DFT results

crystal  space group  system  theory  remark  result  observed
C22F14 (tetradecafluoropentacene)  No. 12  -  r²SCAN+D3(BJ)  -  theoretical E_g (direct) 2.396 eV  C22F14 (P21/c): optical gap 1.78 eV (film, spectroscopic ellipsometry)
C12H6Se6  No. 15  at 2 gigapascals  rVV10  without LO-TO splitting  highest phonon wavenumber at q = 0 (without LO–TO splitting) 3156 cm^-1  -